Hf2Zr2S5Se3 (Pm), neutral Se vacancy (site 3 of 3), 24-atom cell by rVV10 (remark: doubtful: the moment doesn't fit the electron count, so bands are partly filled on this k-mesh) -> calculated widest band gap in the vicinity of the Fermi level 0.406 eV, calculated ε(lowest unoccupied) − ε(highest occupied) 0.000 eV
ordered Sn0.25Si0.25Ge0.5 (C222, orthorhombic), Pb-for-Si substitution (site 2 of 2), dopant: Pb, 16.7% by hybrid DFT (HSE06) -> calculated widest band gap in the vicinity of the Fermi level 0.508 eV, calculated ε(lowest unoccupied) − ε(highest occupied) 0.508 eV
InGa5AsSb5 (P2), neutral Ga vacancy (site 2 of 3), 24-atom cell by hybrid DFT (HSE06) -> calculated widest band gap in the vicinity of the Fermi level 0.406 eV, calculated ε(lowest unoccupied) − ε(highest occupied) 0.000 eV
ordered Ga0.5Al0.5P0.5As0.5 (Pmm2, orthorhombic), Cd-for-Al substitution, 1 out of 8 by hybrid DFT (HSE06) -> calculated widest band gap in the vicinity of the Fermi level 1.707 eV, calculated ε(lowest unoccupied) − ε(highest occupied) 0.000 eV
α-ruthenium tetraphosphide (P21/c, monoclinic) by revTPSS -> calculated widest band gap in the vicinity of the Fermi level 0.786 eV, calculated ε(lowest unoccupied) − ε(highest occupied) 0.786 eV [measured: band gap = 0.38 eV (r, CdP4 type, powder, 300 to 500 K, thermal gap, twice the resistivity activation energy, resistivity vs temperature)]
IrZnF6 (R-3, rhombohedral) by hybrid DFT (HSE06) -> calculated widest band gap in the vicinity of the Fermi level 2.098 eV, calculated ε(lowest unoccupied) − ε(highest occupied) 2.059 eV, max. atomic spin moment ms 0.793 Bohr magnetons
BiAlCd2O6 (R3, rhombohedral), neutral Bi vacancy defect, 40-atom supercell by HLE16 (remark: doubtful) -> calculated widest band gap in the vicinity of the Fermi level 0.366 eV
Cd2Pb5LiTe8 (P1, triclinic), close dopant pair by hybrid DFT (HSE06) -> calculated widest band gap in the vicinity of the Fermi level 0.347 eV
MgCsH3 (R-3m, rhombohedral), Na-for-Mg substitution (site 1 of 2), dopant: Na, 16.7% by DD-r2SCANH -> calculated widest band gap in the vicinity of the Fermi level 3.678 eV, calculated ε(lowest unoccupied) − ε(highest occupied) 0.000 eV, net spin magnetisation per cell 1 Bohr magnetons, max. atomic spin moment ms 0.064 Bohr magnetons
TlNaO2 (I41/amd, tetragonal), Zn-for-Na substitution, 1 out of 8 by hybrid DFT (HSE06) -> calculated widest band gap in the vicinity of the Fermi level 0.988 eV, calculated ε(lowest unoccupied) − ε(highest occupied) 0.000 eV
P2Se (P21/m, monoclinic) by HSE06+D3(BJ) -> calculated widest band gap in the vicinity of the Fermi level 0.541 eV, calculated ε(lowest unoccupied) − ε(highest occupied) 0.541 eV
SrBaSiO4 (P21/m, monoclinic), neutral O vacancy defect (site 2 of 3), 56-atom supercell by TASK -> calculated widest band gap in the vicinity of the Fermi level 4.446 eV, calculated ε(lowest unoccupied) − ε(highest occupied) 4.446 eV
ZnTe (zinc telluride), Ta-for-Zn substitution, 1 out of 16 by hybrid DFT (HSE06) -> calculated widest band gap in the vicinity of the Fermi level 1.122 eV, calculated ε(lowest unoccupied) − ε(highest occupied) 0.086 eV, net spin magnetisation per cell 3 Bohr magnetons, max. atomic spin moment ms 1.690 Bohr magnetons [measured: undoped ZnTe (F-43m): band gap = 2.39 eV (2 K)]
ordered Sc0.4In0.4Ga0.2N (R3m, rhombohedral), C-for-N substitution (next to 6 Sc), dopant: C, 6.67% by hybrid DFT (HSE06) -> calculated widest band gap in the vicinity of the Fermi level 1.585 eV, calculated ε(lowest unoccupied) − ε(highest occupied) 0.000 eV
NaO4I (C2/c, monoclinic), Ca-for-Na substitution, 1 out of 4 by DFT-PBEsol (remark: doubtful) -> calculated widest band gap in the vicinity of the Fermi level 2.056 eV
ordered ZnS0.75Se0.25 (Cm, monoclinic), neutral S vacancy defect (site 1 of 6), 32-atom supercell by DD-r2SCANH -> calculated widest band gap in the vicinity of the Fermi level 2.710 eV, calculated ε(lowest unoccupied) − ε(highest occupied) 2.710 eV
Sc2S3 (scandium(III) sulfide) (Fddd, orthorhombic), Co-for-Sc substitution (site 2 of 2), 1 out of 16 by hybrid DFT (HSE06) -> calculated widest band gap in the vicinity of the Fermi level 1.663 eV, calculated ε(lowest unoccupied) − ε(highest occupied) 1.663 eV [measured: undoped Sc2S3 (Fddd): band gap = 2.8 eV]
ReCl2Br2 (Immm, orthorhombic), Se-for-Cl substitution, 1 out of 12 by HSE06+D3(BJ) (remark: doubtful) -> calculated widest band gap in the vicinity of the Fermi level 0.782 eV
nickel orthosilicate spinel, Zr-for-Ni substitution, 1 out of 16 by DFT (r2SCAN) -> calculated widest band gap in the vicinity of the Fermi level 2.067 eV, calculated ε(lowest unoccupied) − ε(highest occupied) 0.000 eV
wurtzite-derived beryllium silicon nitride, Cl-for-N substitution (site 1 of 2), dopant: Cl, 12.5% by hybrid DFT (HSE06) -> calculated widest band gap in the vicinity of the Fermi level 2.422 eV, calculated ε(lowest unoccupied) − ε(highest occupied) 2.422 eV
CsPO2H2 (Pnma) by r2SCAN+rVV10 (remark: doubtful: it relaxed to a cell whose proportions differ from the given one's by over 8%) -> calculated widest band gap in the vicinity of the Fermi level 5.765 eV, calculated ε(lowest unoccupied) − ε(highest occupied) 5.765 eV
Mg3Nb6O11 (P-3m1), Lu substituting for Mg (6-fold site), 1 in 6 by r2SCAN+D3(BJ)-ATM -> calculated widest band gap in the vicinity of the Fermi level 0.407 eV, calculated ε(lowest unoccupied) − ε(highest occupied) 0.000 eV
TaMnBa4O8 (Cmmm, orthorhombic), neutral H interstitial, 28-atom supercell by DFT-PBEsol (remark: doubtful) -> calculated widest band gap in the vicinity of the Fermi level 0.272 eV
Y2CaO4 (Fd-3m, cubic) by hybrid DFT (HSE06) -> calculated widest band gap in the vicinity of the Fermi level 5.813 eV, calculated ε(lowest unoccupied) − ε(highest occupied) 5.813 eV